HSEsol run on Mg3CdS4 [P-43m] finished: calculated band gap = 3.73 eV
WC run on AlAuTiZn [#47] finished: calculated band gap = 0.00 eV
r²SCAN run on θ-MnN, +2.4% isotropic strain within the (001) plane finished: calculated band gap = 0.00 eV
HSE06 run on Nb2W2TiC5 [P3m1] finished: calculated band gap = 0.00 eV
HSE06 run on GaOPS3 [#1] finished: calculated band gap = 4.17 eV
HSE12 run on AlGaSe3TeZn [#1] finished: calculated band gap = 2.87 eV
r²SCAN0 run on BeGeTe4Zn [#82] finished: calculated band gap = 1.73 eV
HSE06 run on F6KTa [#225] finished: calculated band gap = 8.70 eV
HSE06+D3(BJ) run on S3Se3SiSn2 [#156] finished: calculated band gap = 1.11 eV
r²SCAN+SOC run on CuIn2Pt3 [#164] finished: calculated band gap = 0.00 eV
OFR2 run on ordered ZrTa0.5Nb0.5O4F [#3] finished: calculated band gap = 3.20 eV
HSE06 run on ordered MgZn0.5Cd0.5HfO4 [#44], using the Mg2ZnCdPt2O8 cell parameters finished: calculated band gap = 4.95 eV
RS-DDH run on S4ScY [#2] finished: calculated band gap = 2.61 eV
HSE06 run on CaGeP2 [#122] finished: calculated band gap = 1.55 eV
DD-r²SCANH run on ordered Ba0.5Sr1.5MgAs2 [#8] finished: calculated band gap = 2.05 eV
r²SCAN run on ReB2-type B2Ru, uniaxial strain ∥ [0001]: +2%, transverse dimensions constant finished: calculated band gap = 0.00 eV [lab value: unstrained B2Ru (Pmmn): band gap = 0 eV (a metal, no gap)]
r²SCAN+D3(BJ)-ATM run on MgZnO2 [Pmc21] finished: calculated band gap = 2.69 eV [lab value: MgZnO2 (alloy, P63mc): band gap = 4.5 eV (film)]
HSE06 run on MoZn4Zr [#216], +0.5% isotropic strain within the (111) plane finished: calculated band gap = 0.00 eV
HSE06 run on F4Rb2V [#139], (001) in-plane biaxial strain of +1%, no out-of-plane cell relaxation finished: calculated band gap = 3.20 eV
HSE06+D3 run on AsCaIMg [#166], using the CaMgSbI cell parameters finished: calculated band gap = 2.48 eV
r²SCAN run on Ge2MoSi2V3 [#25], using the Ti3MoSi2Ge2 cell parameters finished: calculated band gap = 0.00 eV
HSE06 run on Ir2RhV [#123], -2% isotropic strain within the (110) plane finished: calculated band gap = 0.00 eV
HSE06 run on SSeTeZn3 [#8], applied [001]–[010] shear of +1.12% finished: calculated band gap = 2.13 eV
r²SCANh run on AsGa, applied [110]–[001] shear of +2.25% finished: calculated band gap = 1.45 eV [lab value: unstrained AsGa (zincblende, F-43m): band gap = 1.42 eV (297 K, earlier measurement quoted from literature)]
DSH run on ordered Ba0.75Sr0.25O [#65] finished: calculated band gap = 4.81 eV
HSE06 run on ordered Sn0.375Ge0.25Si0.375 [#8] finished: calculated band gap = 0.54 eV
TASK run on AlAsBiP [#9] (remark: doubtful: the result may owe much to the strain of another method's geometry) finished: calculated band gap = 0.73 eV
r²SCANh run on ordered Hg0.5Mg0.5Se0.75Te0.25 [#115], -1.6% isotropic strain within the (100) plane finished: calculated band gap = 1.04 eV
r²SCAN+SOC run on Ti2In [Cmcm] finished: calculated band gap = 0.00 eV
evGW0@PBEsol run on Cd5MgS3Se3 [#156] finished: calculated band gap = 1.87 eV
HSE06 run on Co2LaLuSi2 [#74] (remark: doubtful) finished: calculated band gap = 0.30 eV
rev-vdW-DF2 run on 1T-HfSe2, under 1 GPa (remark: doubtful: two programs disagree under rev-vdW-DF2) finished: calculated band gap = 0.21 eV [lab value: HfSe2 (CdI2 type, P-3m1) at ambient pressure: band gap = 1.13 eV (indirect, optical absorption)]